First-principles data

With LDA, we obtain for the sodium aluminum fluoride Na3AlF6 (I4/mmm) (under 5 GPa) a volume per atom of 12.4 Å3/atom. As measured, Na3AlF6 (P21/c) at ambient pressure has a volume of 11.74 Å³/atom (diffraction).
With r2SCAN, we obtain for ordered InGa0.5Al0.5O3 (Cm) (+0.5% isotropic strain within the (010) plane) a me* of 0.26 m₀.